First-principles data

formula	symmetry	case	functional	remark	result	expt.
DyV2Ga4	I4/mmm	-	r2SCAN	-	bulk modulus 103 GPa	-
HgLi2Se4Sn	I-42m	(211) slab	r2SCAN	-	specific surface energy 0.44 J m⁻²	-
F6SrZr	Cmme	-	diffusion Monte Carlo on cohesion (with LDA's fixed nodes)	-	DMC cohesive energy 5.792 eV atom⁻¹	-
B6V5	Cmmm	-	r²SCAN, at 300 K with vibrations	-	r2SCAN volume at 300 K including vibrational effects 8.72 Å^3/atom	-
CsLi2(OH)3	P21/m	-	r2SCAN	-	average volume per atom 11.3 Å^3/atom	-
Li3Ni4O8Sb	I4/mmm	-	HSE06	-	net spin moment 0.00 Bohr magnetons per atom	-
P10Si7Sr	P1	-	HSE06	-	calculated minimum direct energy gap 1.48 eV; calculated SOC-corrected band gap 1.36 eV	-
CsCu3O2	P-3m1	-	HSE06	-	calculated minimum direct energy gap 2.93 eV	-
BiMn2O2(PO4)	Pnma	-	HSE06	-	decrease in HSE06 Eg on switching to the FM configuration 0.37 eV; HSE06 band gap Eg for ferromagnetic ordering 3.00 eV	-
MnRhTi2	Fm-3m	-	r2SCAN	-	enthalpy of formation -0.53 eV atom⁻¹	-
α-B	-	-	r²SCAN+rVV10	-	average volume per atom 7.2 Å^3/atom	volume 7.32 Å³/atom (diffraction)
Mg2Cd2TeSe3	C2	-	r²SCAN+rVV10	the crystal is unstable	decomposition energy for Se(s) loss 1.08 eV per Se atom	-